Calculated properties

Hf3Zr3N4 (space group Cm, #8), +2% axial strain in the [001] direction by PBEsol => a 15.54 Å, unit-cell parameter b 3.197 Å, c-axis length 5.673 Å, mass density 10.26 g/cc, mean nearest-neighbour (NN) spacing 2.255 Å, min. Zr–1NN distance 2.271 Å
Pd3P (space group Pnma, #62), +1.6% axial strain in the [010] direction by r2SCAN => a 5.935 Å, unit-cell parameter b 7.603 Å, c-axis length 5.239 Å, mass density 9.841 g/cc, mean nearest-neighbour (NN) spacing 2.316 Å, min. Pd–1NN distance 2.304 Å; vs lab value: Pd3P (Pnma): a = 5.971, b = 7.445, c = 5.166 Å (diffraction, on the paper's own axes); unstrained Pd3P (Pnma): density = 10.275 g/cm³ (x-ray)
WMoO6 (space group P4/mmm, #123) by PBE => a 3.826 Å, c-axis length 7.650 Å, mass density 5.574 g/cc, mean nearest-neighbour (NN) spacing 1.911 Å
TaAsCl (space group R3m, #160), pressurized to 1 GPa by PBE+D3(BJ) => a 3.071 Å, c-axis length 41.66 Å, mass density 8.530 g/cc, mean nearest-neighbour (NN) spacing 2.613 Å
Ta3NbS7Se (space group P3m1, #156), -1.5% (0001) biaxial strain by PBE+D3(BJ) => a 3.269 Å, c-axis length 23.71 Å, mass density 7.108 g/cc, mean nearest-neighbour (NN) spacing 2.466 Å, min. Se–1NN distance 2.581 Å, first-shell Se bond distance (max.) 2.581 Å
YLuAl2O6 (space group P-3m1, #164) by r2SCAN => a 3.414 Å, c-axis length 11.44 Å, mass density 5.954 g/cc, mean nearest-neighbour (NN) spacing 1.927 Å, min. Al–1NN distance 1.810 Å, first-shell Al bond distance (max.) 1.971 Å
K2NiF4-type Rb2MnF4, +1.5% (001) biaxial strain by PBEsol => a 4.276 Å, c-axis length 13.58 Å, mass density 4.038 g/cc, mean nearest-neighbour (NN) spacing 2.285 Å, min. Mn–1NN distance 2.069 Å, first-shell Mn bond distance (max.) 2.138 Å; vs lab value: unstrained Rb2MnF4 (K2NiF4 type, I4/mmm): a = 4.23 Å (single crystal, 300 K, X-ray diffraction), density = 3.987 g/cm³ (X-ray density)
TiNb2MoN4 (space group P-3m1, #164), -1.5% (0001) biaxial strain by PBEsol => a 2.853 Å, c-axis length 11.27 Å, mass density 8.059 g/cc, mean nearest-neighbour (NN) spacing 2.161 Å, min. Nb–1NN distance 2.179 Å, first-shell Nb bond distance (max.) 2.181 Å
51R-SiC, +0.75% axial strain in the [0001] direction by r2SCAN => a 3.077 Å, c-axis length 129.4 Å, mass density 3.202 g/cc, mean nearest-neighbour (NN) spacing 1.887 Å, min. C–1NN distance 1.886 Å, first-shell C bond distance (max.) 1.905 Å; vs lab value: unstrained SiC (51R, R3m): a = 3.073, c = 128.17 Å, density = 3.218 g/cm³ (300 K)
HfZr2NbO8 (space group Pmm2, #25), -1% (001) biaxial strain by PBEsol => a 3.529 Å, unit-cell parameter b 3.529 Å, c-axis length 10.26 Å, mass density 7.560 g/cc, mean nearest-neighbour (NN) spacing 2.052 Å, min. Hf–1NN distance 2.051 Å
Sr10Ge3Si3 (space group F222, #22), -1.5% (100) biaxial strain by PBEsol => a 11.39 Å, unit-cell parameter b 11.16 Å, c-axis length 15.44 Å, mass density 3.989 g/cc, mean nearest-neighbour (NN) spacing 3.059 Å, min. Sr–1NN distance 3.203 Å
Ni2Si (space group Pnma, #62), -1.5% (001) biaxial strain by PBEsol => a 4.841 Å, unit-cell parameter b 3.645 Å, c-axis length 7.111 Å, mass density 7.701 g/cc, mean nearest-neighbour (NN) spacing 2.287 Å, min. Si–1NN distance 2.283 Å; vs lab value: Ni2Si (Pnma): a = 5.001, b = 3.727, c = 7.054 Å (powder, Guinier X-ray diffraction, on the paper's own axes); unstrained Ni2Si (orthorhombic, Pnma): density = 7.4 g/cm³ (298 K)
TaIrO4 (space group P21/c, #14), pressurized to 15 GPa by r2SCAN => a 4.922 Å, unit-cell parameter b 4.882 Å, c-axis length 4.898 Å, mass density 12.34 g/cc, mean nearest-neighbour (NN) spacing 1.986 Å, min. Ta–1NN distance 1.970 Å
HgZnSSe (space group R3m, #160), -1% axial strain in the [0001] direction by PBEsol => a 4.084 Å, c-axis length 19.75 Å, mass density 6.581 g/cc, mean nearest-neighbour (NN) spacing 2.401 Å, min. Se–1NN distance 2.471 Å, first-shell Se bond distance (max.) 2.626 Å
chalcopyrite-type ZnSnSb2 by PBEsol => a 6.277 Å, c-axis length 12.62 Å, mass density 5.713 g/cc, mean nearest-neighbour (NN) spacing 2.676 Å, min. Sb–1NN distance 2.625 Å, first-shell Sb bond distance (max.) 2.828 Å; vs lab value: a = 6.273, c = 12.546 Å (chalcopyrite, 298 K), density = 5.752 g/cm³ (chalcopyrite, X-ray)
SrSc2NbO6 (space group R32, #155) by PBEsol => a 5.630 Å, c-axis length 13.68 Å, mass density 4.863 g/cc, mean nearest-neighbour (NN) spacing 2.001 Å